Crystal & Space group & Case & Method & Remark & Result & lab value \\
\hline
trigonal TaNbN$_{2}$ & P3m1 & - & WC & - & near-Fermi-level density of states (DOS, window half-width ≈ 0.4 eV) 0.192 states/eV per atom & - \\
monoclinic TaNbAl$_{6}$ & C2/m & - & PET-OMat-S (machine-learned potential) & without LO-TO splitting & ω$_{max}$(Γ) 350 1/cm & - \\
chalcopyrite CuInSe$_{2}$ & I-42d & -3% strain along [001], no Poisson relaxation & PBE & without LO-TO splitting & ω$_{max}$(Γ) 206 1/cm & unstrained CuInSe2 (I-42d): highest zone-centre phonon = 212 cm⁻¹ (unpolarised far-infrared reflectivity) \\
Al & Fm-3m & - & PBE+D3 & - & calculated band-gap energy 0.00 eV & band gap = 0 eV (a metal, no gap) \\
rhombohedral CaBi$_{2}$SnO$_{6}$ & R-3 & +1.5% isotropic strain within the (0001) plane & PBE & - & V/N 16.0 A^3/atom & - \\
cubic HfO2 & Fm-3m & at 3 GPa & PBEsol & - & V/N 10.6 A^3/atom & HfO2 (Fm-3m) at ambient pressure: volume = 11.15 Å³/atom (diffraction) \\
α-Sn & - & - & LDA & without LO-TO splitting & ω$_{max}$(Γ) 196 1/cm & Sn (diamond cubic (alpha-Sn), Fd-3m): highest zone-centre phonon = 198 cm⁻¹ (film, 300 K, Raman spectroscopy) \\
trigonal CdSiN$_{2}$ & P3m1 & constrained to the ZnSiN$_{2}$ lattice & PET-OMAD-S (machine-learned potential) & - & C$_{44}$ 53.00 GPa; Hill-averaged Poisson ratio 0.410; polycrystalline longitudinal sound velocity 7.248 km/s; transverse elastic wave velocity in the polycrystal 2.826 km/s; Θ$_{D}$ (elastic) 436.1 K & - \\
orthorhombic SrTiO$_{3}$ & Imma & under uniaxial strain of -1% in the [100] direction & PBEsol & - & a 5.453 Å; lattice parameter b 7.794 Å; lattice parameter c 5.538 Å; crystal density 5.178 g/cm^3; average nearest-neighbour interatomic distance 2.077 Å; minimum first-shell distance around Ti 1.948 Å & unstrained SrTiO3 (cubic, Pm-3m): density = 5.1 g/cm³ (298 K) \\
orthorhombic BaHfSn$_{2}$O$_{7}$ & Imma & - & r2SCAN & - & V/N 13.4 A^3/atom & - \\
Cd8SnSiGe2 & I4/mmm & - & optB88-vdW & - & near-Fermi-level density of states (DOS, window half-width ≈ 0.4 eV) 0.255 states/eV per atom & - \\
tetragonal Ca$_{2}$BiNbO$_{6}$ & P4/mmm & - & revPBE & - & V/N 15.6 A^3/atom & - \\
hexagonal Ni$_{4}$MgGe & P-6m2 & - & PBEsol & - & crystal density 7.823 g/cm^3; average nearest-neighbour interatomic distance 2.375 Å; a 4.046 Å; lattice parameter c 4.968 Å; mean distance between the magnesium site and the 11 closest atoms 2.535 Å & - \\
Mo2S3Se & Pmm2 & +3.6% biaxial strain in the (010) plane & r²SCAN+rVV10 & doubtful: the gap is so narrow that the bands may be inverted & reciprocal of the direction-averaged inverse hole effective mass 0.596 m₀ & - \\
C15 TiCo2 & Fd-3m & - & PBEsol & - & V/N 11.7 A^3/atom & volume = 12.55 Å³/atom (diffraction) \\
rock-salt CdTe & Fm-3m & - & WC & - & C$_{44}$ 16.03 GPa; Hill-averaged Poisson ratio 0.331; polycrystalline longitudinal sound velocity 3.670 km/s; transverse elastic wave velocity in the polycrystal 1.844 km/s; Θ$_{D}$ (elastic) 205.9 K & CdTe (F-43m): Poisson's ratio = 0.4; CdTe (phase not stated): Debye temperature = 158 K (low-temperature limit); CdTe (zincblende, F-43m): longitudinal speed of sound = 3.4 km/s (300 K), transverse speed of sound = 1.7 km/s (300 K) \\
InAl5P6 & Cm & on the lattice of GaAl5P6 & PBE & - & average nearest-neighbour interatomic distance 2.363 Å; mean distance between the indium site and the 4 closest atoms 2.502 Å & - \\
hexagonal InAlSn$_{4}$As$_{2}$ & P-6m2 & - & SevenNet-0 (machine-learned potential) & - & V/N 26.6 A^3/atom & - \\
tetragonal SbAl$_{2}$NP$_{2}$ & I-4m2 & - & PBE & - & formation energy from the elements -0.22 eV atom⁻¹ & - \\
rhombohedral Ti$_{4}$VN$_{5}$ & R-3m & +2.25% (11-20) biaxial strain, out-of-plane dimension fixed & LDA & - & near-Fermi-level density of states (DOS, window half-width ≈ 0.2 eV) 0.496 states/eV per atom & - \\
tetragonal YRu$_{2}$Si$_{2}$ & I4/mmm & - & PBEsol & - & near-Fermi-level density of states (DOS, window half-width ≈ 0.2 eV) 0.506 states/eV per atom & - \\
trigonal Zn$_{2}$SeTe & P3m1 & - & Stillinger-Weber (force field) & - & V/N 25.6 A^3/atom & - \\
trigonal Sn$_{3}$SiC$_{2}$ & P3m1 & - & r²SCAN+rVV10 & - & V/N 18.7 A^3/atom & - \\
half-Heusler ScPtSb & F-43m & - & PBEsol & - & V/N 20.9 A^3/atom & - \\
orthorhombic TiRu$_{3}$O$_{8}$ & Immm & - & r2SCAN & - & a 6.009 Å; lattice parameter b 6.464 Å; lattice parameter c 6.491 Å; crystal density 6.311 g/cm^3; average nearest-neighbour interatomic distance 1.942 Å; minimum first-shell distance around O 1.902 Å & - \\
orthorhombic KYTi$_{2}$O$_{6}$ & Amm2 & - & HSEsol & - & calculated band-gap energy 3.56 eV & - \\
monoclinic Li$_{6}$Hf$_{2}$O$_{7}$ & C2/c & under uniaxial strain of +2.4% in the [100] direction & PBE & - & reciprocal of the direction-averaged inverse hole effective mass 1.242 m₀; strain energy per atom 3.234 meV atom⁻¹; axial stress under uniaxial loading (tensile positive) 4.331 GPa & - \\
WMo3STe7 & Pm & +6.75% shear strain between [010] and [001] & r²SCAN+D3(BJ) & - & calculated band-gap energy 0.00 eV & - \\
monoclinic W$_{3}$Ag & P2/m & +2% isotropic strain within the (010) plane & r2SCAN & - & near-Fermi-level density of states (DOS, window half-width ≈ 0.2 eV) 0.661 states/eV per atom & - \\
Y2BiTaO7 & Imma & - & PBE & - & formation energy from the elements -2.80 eV atom⁻¹ & - \\
monoclinic Ta$_{3}$NbSe$_{10}$ & Cm & - & SCAN & - & calculated band-gap energy 0.00 eV & - \\
hexagonal BCl$_{3}$ & P6$_{3}$/m & - & r2SCAN & - & V/N 24.3 A^3/atom & volume = 26.21 Å³/atom (diffraction) \\